Calculated properties

[MACE-MPA-0 (machine-learned potential)] ordered Sn0.25Ge0.75 (P6_3mc), +1% biaxial strain in the (0001) plane (remark: without LO-TO splitting): ω_max(Γ) = 234 cm-1
[DFT-PBEsol] nickeline (NiAs) (P63/mmc), at 10 GPa (remark: without LO-TO splitting): ω_max(Γ) = 332 cm-1
[MACE-MPA-0 (machine-learned potential)] ordered In0.5Ga0.5P0.5Sb0.5 (Pmm2) (remark: without LO-TO splitting): ω_max(Γ) = 295 cm-1
[DFT-r2SCAN] rutile SnO2 (remark: without LO-TO splitting): ω_max(Γ) = 763 cm-1 [expt.: highest zone-centre phonon = 781 cm⁻¹ (Raman)]
[PET-MAD-S 1.6 (machine-learned potential)] Se3MoO12 (P4mm) (remark: without LO-TO splitting): ω_max(Γ) = 1035 cm-1
[SevenNet-l3i5 (machine-learned potential)] MoS2, 2D form, +1.6% uniaxial strain in its plane, at right angles to a shortest lattice vector, other dimensions held (remark: without LO-TO splitting): ω_max(Γ) = 463 cm-1
[DFT-PBEsol] L10 AuCu (P4/mmm), +2% biaxial strain in the (001) plane (remark: without LO-TO splitting): ω_max(Γ) = 213 cm-1
[PET-MAD-S 1.6+D3(BJ) (machine-learned potential)] MgBrI (P3m1) (remark: without LO-TO splitting): ω_max(Γ) = 278 cm-1
[PET-MAD-S 1.6 (machine-learned potential)] Th2Si (I4/mcm) (remark: without LO-TO splitting): ω_max(Γ) = 261 cm-1
[bond-order (force field)] Cd3Se2Te (P3m1) (remark: without LO-TO splitting): ω_max(Γ) = 219 cm-1
[DFT-PBE] LuF3 (P-3m1), +1.2% biaxial strain in the (0001) plane (remark: without LO-TO splitting): ω_max(Γ) = 433 cm-1 [expt.: unstrained LuF3 (Pnma): highest zone-centre phonon = 528 cm⁻¹ (295 K, polarized Raman)]
[MACE-MPA-0 (machine-learned potential)] LaNdB4C4 (P4/m) (remark: without LO-TO splitting): ω_max(Γ) = 1316 cm-1
[DFT-PBEsol] B2 BeNi (remark: without LO-TO splitting): ω_max(Γ) = 501 cm-1
[PET-OMAD-S (machine-learned potential)] LiCuCl2 (Pmn2_1) (remark: without LO-TO splitting): ω_max(Γ) = 367 cm-1
[DFT-PBE] cubic PbTiO3 (Pm-3m), started as Pmmm (remark: without LO-TO splitting): ω_max(Γ) = 462 cm-1 [expt.: PbTiO3 (tetragonal perovskite, P4mm): highest zone-centre phonon = 626.8 cm⁻¹ (ceramic, 300 K, unpolarised Raman)]
[PET-OMat-S (machine-learned potential)] CuCo2 (C2/m) (remark: without LO-TO splitting): ω_max(Γ) = 278 cm-1